Calculated properties

Formula, Space group, Functional, Remark, Result, measured
Ba3Ni2C6, R-3m, r2SCAN+rVV10, -, "maximum local magnetic moment 0.27 μ_B; magnetisation μ_0M 0.00 T; magnitude of the spin polarisation P at the Fermi energy 0.00 %; lowest energy among non-FM spin configurations, referenced to FM -17.4 meV per magnetic atom", -
Pb3SnO5, Pmc21, r2SCAN, -, density 8.61 g/cm³; decomposition energy ΔE_d (compound minus competing phases) 65 meV per atom; energy of cohesion 4.29 eV per atom, -
Nb9O21(PO4), "C2, No. 5", r2SCAN, -, density 4.48 g/cm³; decomposition energy ΔE_d (compound minus competing phases) -8 meV per atom; energy of cohesion 6.64 eV per atom, -
HfZr2 (110), "Cmcm, No. 63", r2SCAN, -, γ_surf 1.82 J/m^2, -
Mn3FeTa2N6, P21, r2SCAN, -, mean atomic volume 12.7 Å³ per atom, -
calcium carbide, "P-3m1, No. 164", r2SCAN+rVV10, -, B_0 69 GPa, "CaC2 (CaC2-I, tetragonal, I4/mmm): bulk modulus = 62 GPa (powder, in situ high-pressure XRD)"
BaTiN2 (102), "Pbca, No. 61", r2SCAN, perhaps lowered by a distortion, γ_surf 1.28 J/m^2, -
BiCuO3, "R3c, No. 161", r2SCAN, -, shear modulus of elasticity 61 GPa; elastic modulus (E) 159 GPa, -